## Ca4Bi4O8IBr3 (space group Cm)
r2SCAN results
volume: 20.4 Å³ per atom

## V3SiGe5 (space group C2)
PET-OMat-S (machine-learned potential) results
transverse speed of sound in a polycrystal: 3.760 km/s
elastic Debye temperature: 507.7 K

## In4P3As (space group P3m1), (11-20) surface, 8.4 Å film
PBEsol+D3(BJ) results
ionization potential: 5.27 eV

## Li2SrSiO4 (space group I-42m), neutral Sr vacancy, 32-atom cell
r²SCAN+D3(BJ) results
net spin moment of the cell: 2 μB
largest spin moment on one atom: 0.229 μB

## (100) ordered LaP0.2As0.8 surface (space group Immm), d_slab = 4.3 Å
HSE03+SOC results
computed band gap: 1.28 eV

## MgCd4S3Se2 (space group P1), neutral magnesium antisite on the cadmium site (next to 3 S and 1 Se), supercell size: 30 atoms, reference: pure elements
AM05 results
remark: doubtful: it includes the strain energy of another functional's geometry
formation energy: -1.45 eV

## Sn2CdSeTe2 (space group C2)
LDA results
density of states within about 0.4 eV of the Fermi level: 0.241 states/eV per atom

## Rb3RhCl5F (space group Cm)
PBEsol results
mean electronic relative permittivity: 2.574
long-wavelength refractive index (mean over directions): 1.604

## Y2AuCuSi2 (space group P-6m2)
PBEsol results
volume: 19.1 Å³ per atom

## Zr6N6Te2S (space group P-31m)
r²SCAN+SOC results
remark: doubtful: the cell and its end members may not have kept one structure
energy of mixing from Zr2N2Te and Zr2N2S in the P-3m1 structure: 39.29 meV/atom

## ordered Ta0.8Nb0.2Mo (space group P4/mmm)
optB88-vdW results
density of states within about 0.2 eV of the Fermi level: 0.678 states/eV per atom

## CaPd3Au2 (space group P6/mmm), platinum-for-palladium substitution, 11.1% Pt doping
PBEsol results
density of states within about 0.4 eV of the Fermi level: 0.561 states/eV per atom

## SrSbO2Cl (space group P21/m), (010) surface, 12.5 Å film
WC results
computed band gap: 3.20 eV

## Ca3GaO (space group Pm-3m), germanium-for-gallium substitution, 1/8 substitution
PBEsol results
remark: doubtful
substitution energy: -0.89 eV

## ZrTa3C4 (space group I4/mmm), neutral zirconium antisite on the tantalum site (site 2 of 2), 40-site supercell
WC results
density of states within about 0.4 eV of the Fermi level: 0.289 states/eV per atom

## Na2HgF4 (space group C2/m)
HSE06 results
computed smallest direct gap: 4.530 eV

## Zr2NbSnS6Te2 (space group Cm)
PET-MAD-S 1.6 (machine-learned potential) results
remark: doubtful: it includes the strain energy of another functional's geometry
energy of mixing from ZrSnS3Te and ZrNbS3Te in the P3m1 structure: -3.105 meV/atom

## NbRhAl2, thin (110)-oriented layer, film thickness ~8 Å, plane indexed on the ordered lattice, Ru replacing the outermost Al atoms
MS-B86bl results
density of states within about 0.2 eV of the Fermi level: 0.843 states/eV per atom

## chromium selenide bromide (CrSeBr) (space group Pmmn), atomically thin sheet, number of layers: 1
HSE06 results
electron affinity: 5.53 eV

## open-framework silicon (Si24), tungsten at a substitutional site (site 2 of 3), 1/36 substitution
HSE06 results
computed widest gap near the Fermi level: 0.965 eV
computed gap between filled and empty levels: 0.965 eV
net spin moment of the cell: 2 μB
largest spin moment on one atom: 1.271 μB
experiment: undoped Si (open-framework Si24, Cmcm): band gap 1.3 eV (quasidirect)

## LuScC3N6 (space group R3)
r²SCAN+rVV10 results
remark: doubtful: it includes the strain energy of another functional's geometry
formation energy: -0.91 eV per atom

## MgNi (space group P63/mmc), neutral Ni vacancy, 36-atom cell, Ni-rich
PBEsol results
formation energy: 1.16 eV

## Hf3ZrS7Se (space group Pm), vanadium-for-hafnium substitution (site 2 of 3), 1/6 substitution
r²SCAN+D3(BJ) results
lattice constant a: 6.273 Å
lattice constant b: 3.624 Å
lattice constant c: 11.74 Å
mean distance from the doped site to its 6 nearest neighbours: 2.442 Å
change in volume per atom: -2.754 %

## La3Ag2Al7 (space group R-3m)
PET-OMAD-S (machine-learned potential) results
formation energy: -0.41 eV per atom

## (110) Ta8Ir surface (space group I4/mmm), d_slab = 13.7 Å
HSE06 results
work function: 4.95 eV

## TiRhAs (space group P-62m)
r2SCAN results
density of states within about 0.2 eV of the Fermi level: 0.542 states/eV per atom

## Zn8S3Se4Te (space group Pm), neutral zinc-site vacancy (site 8 of 8), supercell size: 32 atoms, reference: pure elements
r²SCAN+D4 results
remark: doubtful
formation energy: 3.16 eV

## Li2NbO3 (space group C2/m), antimony-for-niobium substitution, 1/6 substitution
r2SCAN results
substitution energy: 5.00 eV

## Ag2BiAlS4 (space group Pmn21), lead-for-silver substitution, 1/8 substitution
HSE06 results
computed widest gap near the Fermi level: 1.417 eV
computed gap between filled and empty levels: 0.000 eV

## Ni2Zr2Ge3 (space group Cmcm), (110) surface, 7.6 Å film
HISS results
remark: doubtful: it includes the strain energy of another functional's geometry
surface energy: 2.03 J/m²

## ordered SrAs1.5P1.5 (space group Cm)
OFR2 results
remark: doubtful: it includes the strain energy of another functional's geometry
energy of mixing from SrP3 and SrAs3 in the C2/m structure: 29.83 meV/atom

## DyVO4 (space group I41/amd)
r2SCAN results
volume: 13.3 Å³ per atom
experiment: volume 13.34 Å³/atom (diffraction)